First-principles data

NiAs-type SnCu (space group P63/mmc), -1% uniaxial strain along [0001] by SevenNet-0 (machine-learned potential) => average volume per atom 19 Å³/atom [measured: unstrained SnCu (P63/mmc): volume 19.33 Å³/atom (diffraction)]